First-principles data

C15H9ClO2 [P-1]; r2SCAN+rVV10; electron DOS mass m_de: 6.6 m₀; conduction band effective density of states N_c at 300 K: 4.2e+20 cm⁻³; ΔE to next CB: 0.03 eV; effective mass of a hole (m*_h): 10 m₀; density-of-states mass m_d* for holes: 9.7 m₀; valence band effective density of states N_v at 300 K: 7.6e+20 cm⁻³
Na5AgCl6 [C2/m]; DFT-r2SCAN; electron DOS mass m_de: 0.44 m₀; conduction band effective density of states N_c at 300 K: 7.3e+18 cm⁻³; ΔE to next CB: 2.35 eV; effective mass of a hole (m*_h): 4.8 m₀; density-of-states mass m_d* for holes: 6.2 m₀; valence band effective density of states N_v at 300 K: 3.9e+20 cm⁻³
CoAgAl2 [P4/mmm]; DFT-r2SCAN; elastic tensor component C11: 235 GPa; elastic tensor component C12: 81.4 GPa; elastic tensor component C13: 110 GPa; elastic tensor component C33: 153 GPa; elastic tensor component C44: 83.5 GPa; elastic tensor component C66: 94.3 GPa
MnFe3V2(PO4)6 [P1]; DFT-HSE06; computed direct band gap: 3.09 eV
Mg3Si2 [C2/c]; DFT-r2SCAN; real permittivity ε′ at 633 nm: 24; absorptive part ε_2 of the complex permittivity for 633 nm light: 36
Ca8Ag2Al [C2/m]; DFT-r2SCAN; R(450 nm): 62 %; R(550 nm): 69 %; R(633 nm): 68 %; R(650 nm): 68 %
C26H19N3O6 [C2]; r2SCAN with spin–orbit coupling; valence-band spin splitting: 0.00 meV; CB spin splitting: 0.00 meV
La2Ni3RhAs4 [P-4m2]; DFT-r2SCAN; electric field gradient V_zz at La: 1.34 ×10²¹ V/m²; asymmetry parameter η of the La EFG tensor: 0.29; modulus of the lanthanum nuclear quadrupole coupling e²Qq/h: 6.68 MHz; highest ν_NQR(La): 1.42 MHz; electric field gradient V_zz at Rh: -4.64 ×10²¹ V/m²; asymmetry parameter η of the Rh EFG tensor: 0.00
SrCa2(TeO3)3 [P21]; DFT-r2SCAN; electric field gradient V_zz at Sr: -3.57 ×10²¹ V/m²; asymmetry parameter η of the Sr EFG tensor: 0.39; modulus of the strontium nuclear quadrupole coupling e²Qq/h: 26.3 MHz; highest ν_NQR(Sr): 4.33 MHz
Zr5InSb2 [I4/mcm]; DFT-r2SCAN; zirconium 4d occupation number per atom: 3.2; band center ε_4d − E_F of occupied Zr states: -1.70 eV; indium 5s occupation number per atom: 1.1; band center ε_5s − E_F of occupied In states: -6.34 eV; indium 5p occupation number per atom: 2.5; band center ε_5p − E_F of occupied In states: -2.59 eV
ordered MnSb0.25As0.75 [P-6m2]; DFT-r2SCAN; computed electronic band gap: 0.0 eV
Zr2TaGe2 [P4/mbm]; DFT-r2SCAN; E_f: -0.8 eV atom⁻¹
YRuRh2C [P4/mmm]; DFT-r2SCAN; volume: 14 Å³/atom
Ba2Zn5Ga3 [P-4m2]; DFT-r2SCAN; barium 5p occupation number per atom: 6.0; band center ε_5p − E_F of occupied Ba states: -13.41 eV; zinc 3d occupation number per atom: 10; band center ε_3d − E_F of occupied Zn states: -7.31 eV; gallium 4s occupation number per atom: 1.3; band center ε_4s − E_F of occupied Ga states: -6.11 eV
Hf3Ti3Ge2Si [P-62m]; DFT-r2SCAN; shortest Ti–Si bond length: 2.52 Å; shortest Ti–Ge bond length: 2.70 Å; shortest Hf–Si bond length: 2.82 Å
Sc2ZrRu3Si3 [Amm2]; DFT-r2SCAN; electric field gradient V_zz at Sc: -0.95 ×10²¹ V/m²; asymmetry parameter η of the Sc EFG tensor: 0.81; modulus of the scandium nuclear quadrupole coupling e²Qq/h: 5.03 MHz; highest ν_NQR(Sc): 1.00 MHz; electric field gradient V_zz at Zr: -1.40 ×10²¹ V/m²; asymmetry parameter η of the Zr EFG tensor: 0.94
Rb4SrPu3O12 [Im-3m]; DFT-r2SCAN; shortest Pu–O bond length: 1.89 Å; shortest Sr–O bond length: 2.45 Å; shortest Rb–O bond length: 3.07 Å
MnInTeO6 [Pc]; r2SCAN+U; largest sphere-integrated spin magnetic moment: 3.37 Bohr magnetons; average spin splitting within 1 eV below the valence band maximum: 0.158 eV; average spin splitting in the lowest 1 eV of unoccupied states: 0.16 eV; energy difference E_non-AM − E_AM between the most stable non-altermagnetic and altermagnetic orders: -1.7 meV per magnetic atom
Gd3Pt2Si4 [C2/m]; DFT-r2SCAN; mean Bader effective charge Q_B of Gd: 1.66 e; mean Bader effective charge Q_B of Pt: -2.09 e; mean Bader effective charge Q_B of Si: -0.20 e
C20H20CdN2O8 [P-1]; r2SCAN+rVV10; electric field gradient V_zz at N: -7.53 ×10²¹ V/m²; asymmetry parameter η of the N EFG tensor: 0.25; modulus of the nitrogen nuclear quadrupole coupling e²Qq/h: 3.72 MHz; highest ν_NQR(N): 3.02 MHz; electric field gradient V_zz at Cd: -5.39 ×10²¹ V/m²; asymmetry parameter η of the Cd EFG tensor: 0.48
Co2Pd9Au [P4/mmm]; DFT-r2SCAN; plasma energy: 5.56 eV; v_F,rms: 4.38 ×10⁵ m/s; bulk resistivity × electron mean free path: 9.01 ×10⁻¹⁶ Ω m²; ω_p,min: 4.94 eV; largest principal value of ω_p: 5.84 eV; ρλ along the most favorable axis: 7.83 ×10⁻¹⁶ Ω m²
Sc6Pt2O [P21/c]; DFT-r2SCAN; N(E_F): 0.29 per eV per atom
Ca2Ni2In [Immm]; DFT-r2SCAN; shortest Ni–Ni bond length: 2.41 Å; shortest Ni–In bond length: 2.64 Å; shortest Ca–Ni bond length: 3.02 Å
1T-HfS2; r2SCAN with spin–orbit coupling; SOC-corrected r2SCAN band gap: 1.34 eV [experimental value: band gap 1.99 eV (1T, CdI2-type, 300 K, optical absorption)]